{"formula": "thiospinel iron chromium sulfide", "xc": "DFT (PBEsol)", "ΔEf [eV per atom]": -0.64, "expt.": "formation enthalpy -488.4 kJ/mol, or -0.7231 eV/atom (powder, 298.15 K, solid-state galvanic cell EMF)"}
{"formula": "monoclinic ordered Mg0.25Hg0.75Se", "sg": "Pm, monoclinic", "xc": "AM05", "remark": "doubtful: it includes the strain energy of another functional's geometry", "ΔEf [eV per atom]": -0.47}
{"formula": "rhombohedral ordered Mg0.625Zn0.375O", "sg": "R3m, rhombohedral", "case": "+1% biaxial strain in the (0001) plane, other dimensions held", "xc": "SevenNet-0 (machine-learned potential)", "strain-induced change in total energy [meV atom⁻¹]": 2.279, "average in-plane stress (tensile positive) [GPa]": 3.625}
{"formula": "TiYSc2O6", "sg": "R32", "xc": "DFT (PBE)", "a [angstrom]": 5.574, "c-axis lattice parameter [angstrom]": 13.91, "ρ [g/cc]": 4.293, "mean nearest-neighbour distance [angstrom]": 2.017}
{"formula": "tetragonal potassium hexabromostannate", "xc": "DFT (PBE)", "ΔEf [eV per atom]": -1.28, "expt.": "K2SnBr6 (P21/c): formation enthalpy -1214 kJ/mol (at 298 K, by solution calorimetry)"}
{"formula": "monoclinic ordered Hf0.25Ti0.75O2", "sg": "Cm, monoclinic", "case": "-3.6% biaxial strain in the (001) plane", "xc": "GFN1-xTB (tight binding)", "volume [Å3/atom]": 10.7}
{"formula": "cubic La2RuSbO6", "sg": "Fm-3m, cubic", "xc": "DFT (LDA)", "volume [Å3/atom]": 12.8}
{"formula": "monoclinic barium antimonide BaSb2", "sg": "P21/m, monoclinic", "case": "-1.5% biaxial strain in the (001) plane", "xc": "DFT (r2SCAN)", "first-shell Sb bond distance (max.) [angstrom]": 2.900, "lattice strain perpendicular to the (001) planes [%]": 2.014}
{"formula": "monoclinic WMo3S3Te5", "sg": "Pm, monoclinic", "xc": "rev-vdW-DF2", "a [angstrom]": 5.829, "b [angstrom]": 3.393, "c-axis lattice parameter [angstrom]": 13.95, "ρ [g/cc]": 7.262, "mean nearest-neighbour distance [angstrom]": 2.542, "β (conventional cell) [deg]": 92.20}
{"formula": "MgHgBr4", "case": "sheet", "xc": "DFT (LDA)", "ionization potential (IP) [eV]": 6.96}
{"formula": "tetragonal strontium hafnium titanium oxide Sr2HfTiO6", "sg": "P4/mmm, tetragonal", "case": "+0.5% uniaxial strain along [100]", "xc": "DFT (r2SCAN)", "volume [Å3/atom]": 12.9}
{"formula": "3C-SiC", "sg": "F-43m", "case": "-2% biaxial strain in the (111) plane", "xc": "PET-OMat-S (machine-learned potential)", "volume [Å3/atom]": 10.1, "expt.": "unstrained SiC (F-43m): volume 10.35 Å³/atom (diffraction)"}
{"formula": "hexagonal Sc5C3N", "sg": "P63mc, hexagonal", "case": "at 6 GPa", "xc": "DFT (PBEsol)", "volume [Å3/atom]": 14.5}
{"formula": "orthorhombic Ca-Ag-Sn compound Ca2AgSn", "sg": "Amm2, orthorhombic", "xc": "PBE+D3(BJ)", "remark": "doubtful: the k-mesh, or the interpolation on it, may be too coarse", "average DOS within approximately ±0.2 eV of the Fermi level [states/eV per atom]": 0.547, "average Fermi velocity [10⁵ m/s]": 4.187}
{"formula": "HfNbTi2Si4", "sg": "Pmmm", "case": "at 2.5 GPa", "xc": "DFT (r2SCAN)", "volume [Å3/atom]": 15.3}
{"formula": "Sn3S5Se", "sg": "P3m1", "case": "-1% uniaxial strain along [11-20]", "xc": "PBE+D3", "calculated lowest direct band-gap energy E_dir [eV]": 1.008}